{"compound": "ZrW2O8", "space_group": "Pmn2_1, #31", "method": "HSE06 hybrid DFT", "calculated widest gap in the density of states around EF [eV]": 5.000, "calculated HOMO-LUMO gap [eV]": 5.000, "experiment": "ZrW2O8 (P213): band gap = 4.0 eV"}
{"compound": "VSnO2", "space_group": "R-3m, #166", "system": "In substituting for Sn (In_Sn), 1-in-7 replacement", "method": "r2SCAN meta-GGA", "remark": "doubtful: the cells may differ in a second way, such as a distortion that only some of them made, so their differences needn't come from the stated change", "substitution energy [eV]": -0.7}
{"compound": "Cs2NiCl5(100) surface", "space_group": "I4mm, #107", "system": "10.8-Å-thick slab", "method": "PET-OMat-S (machine-learned potential)", "specific surface energy [J m⁻²]": 0.1}
{"compound": "In3Au6BiSb2", "space_group": "Cm, #8", "method": "SevenNet-l3i5 (machine-learned potential)", "polycrystalline transverse sound velocity [km/s]": 0.950, "Debye temperature from elastic constants [K]": 111.0}
{"compound": "LaCuO3", "space_group": "R-3c, #167", "method": "AM05", "near-Fermi-level density of states (DOS, window half-width ≈ 0.4 eV) [states/eV per atom]": 0.270}
{"compound": "BaCaCdAs2", "space_group": "Cmc2_1, #36", "method": "DFT (PBEsol)", "B0 [GPa]": 46}
{"compound": "La2TaNbO8", "space_group": "P2", "system": "P substituting for O (site 1 of 4), 6.25% P", "method": "GW (G₀W₀@r²SCAN)", "calculated widest gap in the density of states around EF [eV]": 1.390, "calculated HOMO-LUMO gap [eV]": 1.373}
{"compound": "HgZn5Te6", "space_group": "R3, #146", "system": "Ag substituting for Zn (Ag_Zn) (site 1 of 3), 1-in-10 replacement", "method": "TM", "calculated widest gap in the density of states around EF [eV]": 0.902, "calculated HOMO-LUMO gap [eV]": 0.000}
{"compound": "TiS2", "space_group": "I4_1/amd, #141", "system": "Au substituting for Ti (Au_Ti), 1-in-8 replacement", "method": "vdW-DF2", "substitution energy [eV]": 5.4}
{"compound": "Ti4Cu2O", "space_group": "Fd-3m, #227", "system": "Fe substituting for Ti (Fe_Ti) (6-fold site), 1-in-16 replacement", "method": "r2SCAN meta-GGA", "cell length a [Å]": 11.35, "mean dopant-site bond length (CN = 6) [Å]": 2.420, "relative change in mean atomic volume [%]": -0.957}
{"compound": "rock-salt YN", "space_group": "Fm-3m", "system": "Pd substituting for Y, 1 in 16", "method": "r²SCAN+rVV10", "calculated HOMO-LUMO gap [eV]": 0.000}
{"compound": "Y2Pt4Ga3Si", "space_group": "C222, #21", "system": "Pb substituting for Ga (Pb_Ga) (4-fold site), 1-in-9 replacement", "method": "r2SCAN meta-GGA", "near-Fermi-level density of states (DOS, window half-width ≈ 0.4 eV) [states/eV per atom]": 0.409}
{"compound": "MgZn3SSe3", "space_group": "P3m1", "system": "neutral Zn vacancy (next to 4 Se), 32-atom cell, from the pure elements", "method": "r2SCAN meta-GGA", "remark": "doubtful", "defect formation enthalpy ΔHf [eV]": 3.9}
{"compound": "hcp Al", "space_group": "P6_3/mmc, #194", "system": "Zn on a lattice site (Zn_Al), 1-in-48 replacement", "method": "r2SCAN meta-GGA", "cell length a [Å]": 2.806, "c-axis lattice parameter [Å]": 4.690, "mean dopant-site bond length (CN = 12) [Å]": 2.819, "relative change in mean atomic volume [%]": -0.141}
{"compound": "La2Cu4Ga3Sn", "space_group": "P-4m2, #115", "method": "DFT (PBEsol)", "near-Fermi-level density of states (DOS, window half-width ≈ 0.4 eV) [states/eV per atom]": 0.549}
{"compound": "ScCoGe", "system": "(10-10) film, about 11 Å thick (on the ordered crystal's own axes), with Y for the outermost Sc", "method": "HSE06 hybrid DFT", "remark": "doubtful", "workfunction [eV]": 3.2}
{"compound": "PtSbSe", "space_group": "P3m1", "system": "Ge substituting for Sb, 1 in 9", "method": "DFT (PBEsol)", "near-Fermi-level density of states (DOS, window half-width ≈ 0.4 eV) [states/eV per atom]": 0.449}
{"compound": "Si4C3Ge", "space_group": "Pmn2_1, #31", "system": "P substituting for C (P_C) (site 1 of 3), 1-in-12 replacement", "method": "r2SCAN meta-GGA", "substitution energy [eV]": 1.7}
{"compound": "Ta5NbW6", "space_group": "Immm", "system": "(001) surface, 20.4 Å film", "method": "HSE06 hybrid DFT", "near-Fermi-level density of states (DOS, window half-width ≈ 0.2 eV) [states/eV per atom]": 0.683}
{"compound": "Hf3TiNbN5", "space_group": "R3m", "system": "neutral Hf-on-Nb antisite, 40-atom cell, from the pure elements", "method": "r²SCAN+D3(BJ)", "remark": "doubtful", "defect formation enthalpy ΔHf [eV]": -1.8}
{"compound": "ordered GeHf0.5Ti0.5O3", "space_group": "R3m, #160", "method": "HISS", "calculated E_gap [eV]": 4.0}
{"compound": "Ag2Cu3Al8(110) surface", "space_group": "Cmmm, #65", "system": "13.7-Å-thick slab", "method": "OFR2", "workfunction [eV]": 4.3}
{"compound": "Ti2CrIr", "space_group": "P4/mmm, #123", "method": "MACE-MPA-0 (machine-learned potential)", "elastic stiffness c44 [GPa]": 68.65, "Poisson's ratio (Hill)": 0.322}
{"compound": "γ-MnO2", "space_group": "C2/m", "system": "(001) surface, 15.0 Å film", "method": "HISS", "remark": "not the ground state", "net magnetic moment μ [Bohr magnetons per atom]": 1.0}
{"compound": "Sc4Ga2CN", "space_group": "P-3m1, #164", "system": "neutral N vacancy (V_N), 32-atom cell, chemical potentials of the pure elements", "method": "vdW-DF2", "remark": "doubtful: it includes the strain energy of another functional's geometry", "defect formation enthalpy ΔHf [eV]": 4.7}
{"compound": "TaVO5", "space_group": "Pnma, #62", "system": "H substituting for O (H_O) (site 1 of 4), 1-in-20 replacement", "method": "HSE06 hybrid DFT", "remark": "doubtful: it includes the strain energy of another functional's geometry", "substitution energy [eV]": 4.7}
{"compound": "BaCrO4", "space_group": "I4_1/a, #88", "system": "Mo substituting for Cr (Mo_Cr), 1-in-10 replacement", "method": "HSE06 hybrid DFT", "cell length a [Å]": 5.373, "c-axis lattice parameter [Å]": 13.19, "mean dopant-site bond length (CN = 4) [Å]": 1.754, "relative change in mean atomic volume [%]": 0.886}
{"compound": "MgHfNiZn", "space_group": "F-43m, #216", "system": "In substituting for Mg (In_Mg), 1-in-8 replacement", "method": "HSE06 hybrid DFT", "substitution energy [eV]": -0.5}
{"compound": "RbCrSe2(11-20) surface", "space_group": "R-3m, #166", "system": "7.6-Å-thick slab", "method": "DFT (PBEsol)", "specific surface energy [J m⁻²]": 0.5}
{"compound": "NiAu", "space_group": "P4/nmm, #129", "method": "HSE06 hybrid DFT", "near-Fermi-level density of states (DOS, window half-width ≈ 0.2 eV) [states/eV per atom]": 0.202, "spin polarisation of the electronic states near the Fermi level [%]": 2.37, "largest on-site spin moment [μB]": 0.839}
{"compound": "NiAu2Zn", "system": "(110) film, about 8 Å thick", "method": "DFT (PBEsol)", "workfunction [eV]": 5.0}
{"compound": "ZrPdAs", "space_group": "P31m, #157", "system": "neutral Pd-on-Zr antisite (Pd_Zr), 27-atom cell, chemical potentials of the pure elements", "method": "PET-OMat-S (machine-learned potential)", "defect formation enthalpy ΔHf [eV]": 1.5}